Computed values

tetragonal Ga2Zn2Y [I4/mmm, no. 139] by DFT-PBEsol → wavenumber of the lowest-lying optical phonon at the Brillouin zone centre (negative if imaginary) 76.08 cm^-1
Cs3RbSe2 [P-4m2] by DFT-r2SCAN → hole eff. mass (directional harmonic avg.) 2.162 m0
hexagonal TlY2CsS4 [P-6m2, no. 187] by SCAN (remark: doubtful: the cell isn't fully relaxed) → hole eff. mass (directional harmonic avg.) 0.829 m0
trigonal Al2InN3 [P3m1, no. 156], +3% uniaxial strain along [0001] by DFT (LDA) → calculated E_g (direct) 0.950 eV
GaAl4PAs4 [Imm2], at 3 GPa by rMS-RPBEl → calculated E_g (direct) 1.739 eV
C15 Co2Ti, +3% biaxial strain in the (110) plane by MEAM (force field) → mean atomic volume 12.6 Å3/atom; vs observed: unstrained Co2Ti (Fd-3m): volume 12.55 Å³/atom (diffraction)
VSe2 [Pnma] by DFT-PBEsol → total magnetic moment per atom 0.32 μB per atom
MoN [P63/mmc], +0.75% uniaxial strain along [0001] by DFT (LDA) → DOS within ~0.2 eV of E_F 0.377 states/eV per atom, E(ε) − E(0) 1.206 meV per atom, uniaxial tensile stress (negative in compression) 5.576 GPa